First-principles data

Compound & Symmetry & System & Functional & Remark & Result & measured \\
\hline
YCuPbS$_{3}$ & Pnma & Bi$_\text{Pb}$ defect, site fraction 1/8 & HSE & - & lattice parameter a 10.26 Å; lattice parameter b 3.932 Å; cell parameter along the c axis 13.03 Å; doped-site bond distance d$_{avg}$, averaged over the 7 nearest neighbours 3.003 Å; ΔV/V (per-atom volumes) 0.346 % & - \\
CoPS & Pca2$_{1}$ & - & GGA-PBEsol & - & lattice parameter a 5.339 Å; lattice parameter b 5.357 Å; cell parameter along the c axis 5.329 Å; density ρ 5.316 g/cc; mean nearest-neighbor separation 2.183 Å; shortest interatomic distance d$_{min}$ 2.167 Å & CoPS (pyrite-type derivative): density = 5.08 g/cm³ (298 K, tetragonal, X-ray density) \\
In5Ga3Se6S2 & P3m1 & Br substituting for Se (site 2 of 6), 4.17% Br & r²SCAN+D3(BJ) & - & lattice parameter a 3.893 Å; cell parameter along the c axis 32.95 Å; doped-site bond distance d$_{avg}$, averaged over the 3 nearest neighbours 2.732 Å; ΔV/V (per-atom volumes) 0.504 % & - \\
pyrite-type PdN2 & Pa-3 & Ta substituting for Pd, 1 in 16 & r²SCAN & - & lattice parameter a 4.988 Å; doped-site bond distance d$_{avg}$, averaged over the 6 nearest neighbours 2.150 Å; ΔV/V (per-atom volumes) -1.715 % & - \\
Mn4AlSnC2 & P-6m2 & - & r²SCAN & not the ground state & lattice parameter a 2.969 Å; cell parameter along the c axis 12.96 Å & - \\
Ba2Pd4GaSb3 & P-4m2 & - & r²SCAN & - & lattice parameter a 4.706 Å; cell parameter along the c axis 10.72 Å & - \\
Pb$_{4}$SSe$_{2}$Te & P4/mmm & - & r²SCAN & - & lattice parameter a 4.415 Å; cell parameter along the c axis 12.41 Å; density ρ 7.868 g/cc; mean nearest-neighbor separation 3.032 Å; average bond length from Pb to its 6 closest atoms 3.116 Å & - \\
Ta$_{2}$Nb$_{2}$RuCo$_{7}$ & C2/m & Zn$_\text{Co}$ defect (site 3 of 4), site fraction 1/21 & GGA-PBEsol & - & lattice parameter a 8.286 Å; lattice parameter b 4.740 Å; cell parameter along the c axis 8.220 Å; doped-site bond distance d$_{avg}$, averaged over the 6 nearest neighbours 2.401 Å; ΔV/V (per-atom volumes) 0.678 % & - \\
CdZn$_{5}$S$_{2}$Se$_{4}$ & P3m1 & - & HSE & - & lattice parameter a 4.014 Å; cell parameter along the c axis 19.73 Å & - \\
MgBi2Te4 & R-3m & - & HSE06+D3 & - & lattice parameter a 4.333 Å; cell parameter along the c axis 41.50 Å; density ρ 7.032 g/cc; mean nearest-neighbor separation 3.001 Å; average spacing between neighboring layers 13.83 Å & - \\
LaAuSTe & Pbcm & - & r²SCAN & - & lattice parameter a 6.549 Å; lattice parameter b 7.748 Å; cell parameter along the c axis 8.097 Å & - \\
stannite Cu$_{2}$ZnGeSe$_{4}$ & - & Hf$_\text{Zn}$ defect, site fraction 1/4 & r²SCAN & - & lattice parameter a 5.653 Å; cell parameter along the c axis 11.23 Å; doped-site bond distance d$_{avg}$, averaged over the 4 nearest neighbours 2.523 Å; ΔV/V (per-atom volumes) 2.991 % & - \\
Pu$_{2}$O$_{2}$S & P$\bar{3}$m1 & - & GGA-PBEsol & - & lattice parameter a 3.811 Å; cell parameter along the c axis 6.542 Å; density ρ 11.14 g/cc; mean nearest-neighbor separation 2.399 Å; shortest interatomic distance d$_{min}$ 2.289 Å & a = 3.926, c = 6.769 Å (Ce2O3 type), density = 9.95 g/cm³ (X-ray) \\
BaGe$_{7}$P$_{12}$ & R$\bar{3}$ & - & r²SCAN & - & lattice parameter a 12.72 Å; cell parameter along the c axis 9.339 Å; density ρ 3.875 g/cc; mean nearest-neighbor separation 2.306 Å; average bond length from P to its 3 closest atoms 2.319 Å & a = 12.631 Å (powder X-ray diffraction) \\
W$_{4}$Ag & I4/m & Mg$_\text{Ag}$ defect, site fraction 1/5 & r²SCAN & - & lattice parameter a 7.135 Å; cell parameter along the c axis 3.179 Å; doped-site bond distance d$_{avg}$, averaged over the 14 nearest neighbours 2.950 Å; ΔV/V (per-atom volumes) 0.075 % & - \\
Mg$_{3}$CdZn$_{4}$S$_{8}$ & Cm & - & r²SCAN & - & lattice parameter a 26.52 Å; lattice parameter b 3.919 Å; cell parameter along the c axis 6.820 Å & - \\